Simulation summary

## Ni3IrZr2Si4 (P-4m2, No. 115)
r2SCAN results
density of states within about 0.2 eV of the Fermi level: 0.351 states/eV per atom

## CuScOTe (R-3m, No. 166)
PBEsol results
density of states within about 0.2 eV of the Fermi level: 0.164 states/eV per atom

## orthorhombic WP
r2SCAN results
density of states within about 0.2 eV of the Fermi level: 0.366 states/eV per atom

## CoGe2 (P4_2/mnm, No. 136), (001) biaxial strain, ε = +3%
LDA results
density of states within about 0.2 eV of the Fermi level: 0.612 states/eV per atom

## Os4Sr2GeP3 (Amm2, No. 38), 6 GPa
r2SCAN results
density of states within about 0.2 eV of the Fermi level: 0.343 states/eV per atom

## V2PdSi2 (P4/mbm), -2.25% biaxial strain in the (001) plane, other dimensions held
r2SCAN results
density of states within about 0.2 eV of the Fermi level: 0.796 states/eV per atom
mean in-plane stress, positive in tension: -12.01 GPa

## Cr2Rh2CoNi (Pm)
LDA results
density of states within about 0.2 eV of the Fermi level: 1.135 states/eV per atom

## ZrSc2Cd (P4/mmm, No. 123), (001) biaxial strain, ε = +2.25%
r2SCAN results
density of states within about 0.2 eV of the Fermi level: 0.929 states/eV per atom
mean Fermi velocity: 2.515 10⁵ m/s
mean in-plane stress, positive in tension: 1.729 GPa

## Al2Cu3FeHf2 (P3m1, No. 156)
PBEsol results
density of states within about 0.2 eV of the Fermi level: 0.728 states/eV per atom

## AlPt2Si (P2_1/m, No. 11)
r2SCAN-L results
density of states within about 0.2 eV of the Fermi level: 0.219 states/eV per atom

## Ni3Mg2Si Laves phase, uniaxially strained by -3% along [0001], zero transverse strain
PBEsol results
density of states within about 0.2 eV of the Fermi level: 0.350 states/eV per atom
energy relative to the unstrained cell: 11.18 meV/atom
uniaxial stress, positive in tension: -9.431 GPa

## Mn3Ge (P6_3/mmc, No. 194)
SOGGA results
density of states within about 0.2 eV of the Fermi level: 1.250 states/eV per atom
spin polarisation near the Fermi level: 51.63 %
largest spin moment on one atom: 1.469 μB
experiment: ordered moment = 2.2 μB (for Mn, give or take 0.1, at 10 K, by polarised neutron diffraction, on a single crystal)

## Hf4N3 (C2/m)
HISS results
density of states within about 0.2 eV of the Fermi level: 0.296 states/eV per atom

## Ta2LaNaO6 (Fm-3m, No. 225)
optB88-vdW results
density of states within about 0.2 eV of the Fermi level: 0.297 states/eV per atom

## Co5Zr (F-43m, No. 216)
r2SCAN results
density of states within about 0.2 eV of the Fermi level: 1.112 states/eV per atom
spin polarisation near the Fermi level: -62.35 %
shear modulus (Hill average): 61.43 GPa
Young's modulus (Hill average): 165.2 GPa
elastic constant C11: 221.7 GPa
elastic constant C12: 155.2 GPa

## GaCo7 (I4/mmm, No. 139)
HSE06 results
density of states within about 0.2 eV of the Fermi level: 0.381 states/eV per atom
spin polarisation near the Fermi level: -39.22 %
largest spin moment on one atom: 2.017 μB